compound, symmetry, case, theory, remark, result, experimental value
Al2La2Se3S, Cm, -, BEEF-vdW, -, energy of formation -1.42 eV/atom, -
Ru2ZrSi, Fm-3m, at a pressure of 1.5 GPa, HSE06 hybrid DFT, -, theoretical band gap 0.91 eV, -
CaPtPb2O6, Cmmm, at 5 GPa, HSE06 hybrid DFT, without LO-TO splitting, top optical phonon 686 cm-1, -
Sc2AsTe, P6_3/mmc, -, TM, -, volume 22.4 Å³/atom, -
GaZr3Hf2, P4/mmm, -, HSE12s+SOC, -, theoretical band gap 0.00 eV, -
wurtzite GaSb, -, -, HSE06 hybrid DFT, -, theoretical smallest direct gap 0.750 eV, "GaSb (P63mc): band gap 0.84 eV (nanostructure, monochromated valence EELS onset)"
ZnAuSr2, R3m, -, OFR2, -, volume 33.7 Å³/atom, -
Sr2Ca2Bi2S, I4/mmm, -, evGW0@r2SCAN, -, theoretical band gap 1.46 eV, -
Hg3S2Te, R3m, -, DFT (PBEsol), -, shear modulus (Hill average) 13.30 GPa; Young's modulus (Hill average) 36.72 GPa; elastic constant C11 69.60 GPa; elastic constant C12 43.46 GPa; elastic constant C13 37.42 GPa; elastic constant C33 84.62 GPa, -
SnSc2Sb, R-3m, at the lattice parameters of Sc2SnAs, HSE06 hybrid DFT, -, theoretical band gap 0.00 eV, -
RhZr2P, Amm2, at the lattice parameters of Zr2NiP, HSE06 hybrid DFT, -, density of states within about 0.2 eV of the Fermi level 0.578 states/eV per atom; mean Fermi velocity 4.350 10⁵ m/s, -
GaAsSiTe, P3m1, -, HSE06+D3(BJ), -, energy of formation -0.15 eV/atom, -
ZnS, Pmmn, -, DFT-LDA, -, theoretical band gap 1.87 eV, ZnS (phase not stated): band gap 3.7 eV (0 K)
InNaRb2I4, P2/m, -, HSE06+BSE, -, refractive index at 589 nm with excitons 2.293, -
SnGeO4, Cmmm, under biaxial strain of -1.5% in the (001) plane, B1WC, -, theoretical band gap 2.80 eV, -
LuKO2, R-3m, -, HSE06 hybrid DFT, without LO-TO splitting, top optical phonon 501 cm-1, -